Q: What does r2SCAN give for AgPtAu (C2/c, #15)?
A: The volume is 16.6 Å³/atom.

Q: What does PET-OMat-S (machine-learned potential) give for Tl2VCS (P-6m2, #187)?
A: The volume is 20.4 Å³/atom.

Q: What does PBEsol give for Cd2Zn6S6TeSe (Pm, #6)?
A: The volume is 22.0 Å³/atom.

Task: estimate the PBE+D3(BJ) result for WSeTe (R3m, #160).
Answer: volume 22.0 Å³/atom

Task: estimate the rigid-ion Morse (force field) result for Sn3GeO8 (I-42m, #121).
Answer: volume 11.2 Å³/atom

Task: estimate the SevenNet-0 (machine-learned potential) result for SnPb3S4 (Pm-3m, #221).
Answer: volume 26.5 Å³/atom

Q: What does PBEsol give for Sc2O3 (P-3m1)?
A: The volume is 10.8 Å³/atom.
When Sc2O3 (Ia-3) is measured, the volume is 11.96 Å³/atom (diffraction).

Task: estimate the PET-MAD-S 1.6 (machine-learned potential) result for In2Al5AsSbP5 (Cm, #8).
Answer: volume 23.4 Å³/atom

Q: What does PET-OMat-S (machine-learned potential) give for Ag3NbO4 (C2/c) (remark: doubtful: it relaxed to a cell whose proportions differ from the given one's by over 8%)?
A: The volume is 16.4 Å³/atom.

Q: What does PBEsol give for SnGe (R-3m)?
A: The volume is 28.5 Å³/atom.

Task: estimate the PBE+D3 result for Li2CdSiO4 (C2221).
Answer: volume 11.9 Å³/atom
In experiments on Li2CdSiO4 (Pnma), the volume is 11.11 Å³/atom (diffraction).

Task: estimate the PBEsol result for CdIn (P4/nmm, #129).
Answer: volume 23.1 Å³/atom

Q: What does PBE give for SiGe2N4 (P2_1/m, #11)?
A: The volume is 12.0 Å³/atom.

Task: estimate the PBEsol result for TaMoCo2 (Pmmm, #47).
Answer: volume 13.1 Å³/atom

Q: What does MACE-MPA-0 (machine-learned potential) give for tetragonal germanium oxide?
A: The volume is 9.7 Å³/atom.
In the lab, GeO2 (P42/mnm) shows a volume of 9.21 Å³/atom (diffraction).

Task: estimate the optB88-vdW result for Ag2Cd (Immm).
Answer: volume 18.8 Å³/atom

Task: estimate the PBEsol result for MnFe (P4/mmm) (remark: doubtful).
Answer: volume 10.2 Å³/atom

Q: What does LDA give for ZrSnGeSiO8 (Imm2, #44)?
A: The volume is 10.2 Å³/atom.

Task: estimate the PBE result for TiW2SnS8 (C2/m).
Answer: volume 21.2 Å³/atom

Task: estimate the PBE result for Y2TaNbO8 (Immm, #71).
Answer: volume 13.4 Å³/atom

Task: estimate the revPBE result for L10 FeNi (P4/mmm).
Answer: volume 11.6 Å³/atom
As measured, it has a volume of 11.49 Å³/atom (diffraction).

Task: estimate the PET-OMat-S (machine-learned potential) result for Y2Sc4AlN7 (Imm2).
Answer: volume 12.1 Å³/atom

Q: What does PBEsol give for CuIr (P4/mmm, #123)?
A: The volume is 12.9 Å³/atom.

Task: estimate the LDA result for ZrSc5VTe2 (Amm2, #38).
Answer: volume 21.0 Å³/atom